First-principles data

We ran DFT-r2SCAN on orthorhombic iron orthoniobate [Cmmm] (remark: not the ground state; without LO-TO splitting) and found that its ω_max(Γ) is 788 1/cm. Measurements on FeNbO4 (monoclinic, ordered wolframite type, P2/c) find a highest zone-centre phonon of 818 cm⁻¹ (powder, Raman).
We ran DFT-PBEsol on tetragonal NbRu3Si2 [P4/mmm] and found that its N(E) within ~0.4 eV of EF is 0.555 states/eV per atom and its highest Γ-point phonon frequency of the simulation cell is 413.1 1/cm.
We ran DFT-HSE06 on tetragonal Ti4C3 [I4/mmm] and found that its N(E) within ~0.2 eV of EF is 0.277 states/eV per atom.
When SrZrN2 [R-3m] (+3.6% biaxial strain in the (0001) plane) is calculated with DFT-HSE06, the relative change in the (0001) interplanar spacing is -1.434 %.